BaAuInSb in Cmcm by linear response in PBEsol -> electron-phonon coupling λ 0.75
Bi₂ICl in C2/m by r2SCAN+rVV10 -> magnetic moment 0.00 μB per atom
ZrOS in Pnma by DD-r2SCANH with spin-orbit coupling -> calculated band gap 3.35 eV
CaRh₆BeSi₃ in P-6m2 by r2SCAN meta-GGA -> volume 14.0 Å³ per atom
Li₅CuN₂ in P6/mmm by r2SCAN meta-GGA -> formation energy -0.42 eV per atom
BeAs₂O₆ in P-31m by DD-r2SCANH with spin-orbit coupling -> calculated band gap 6.01 eV
BeAl₂SnAs₄ in I-4 by r2SCAN meta-GGA -> magnetic moment 0.00 μB per atom
Lu7Pd2Te2 in Imm2 by r2SCAN+rVV10 -> volume 25.0 Å³ per atom; vs experiment: volume 25.34 Å³/atom (diffraction)
CsNaO in P4/nmm by HSE06 hybrid DFT -> calculated least direct gap 2.60 eV, density 4.25 g/cm³, energy above competing phases 29 meV/atom
MgPtIn in F-43m by DFT (PBEsol) -> volume 20.8 Å³ per atom
InTa₃Se₆ in P-62m by r2SCAN meta-GGA -> volume 26.0 Å³ per atom
Pt3Si in I4/mcm by r2SCAN, for the best-conducting or the mean polarisation -> energy of the lowest plasmon for the best-conducting or the mean polarisation 18.22 eV
BaSbTe₂ in P4/mmm by DFT (PBEsol) -> density 6.92 g/cm³, states at Fermi level 0.47 per eV per atom
Cs₄AgGaTe₄ in I222 by r2SCAN meta-GGA -> density 4.54 g/cm³, energy above competing phases -2 meV/atom, cohesive energy 2.77 eV/atom
Na₂ReTcN₄ in P-6m2, temperature: 300 by Boltzmann equation in PET-MAD (on a structure that the potential relaxed and DFT didn't) -> free path beyond which half of the heat is carried at 300 K by the Boltzmann equation in a learned potential 77.2 nm
K₂Pb(OH)₆ in R-3 by a symmetry test for polarity (on r2SCAN+rVV10's structure) -> ideal switching field 0.0 MV/cm